GGA-PBEsol run on Pd5CdSe (space group P4/mmm) finished: enthalpy of formation = -0.30 eV per atom
HSE run on barium monosilicide (space group Pnma) (remark: doubtful: it includes the strain energy of another functional's geometry) finished: enthalpy of formation = -0.47 eV per atom [experimental value: BaSi (Cmcm): formation enthalpy = -100 kJ/mol (give or take 0.03, by Knudsen effusion)]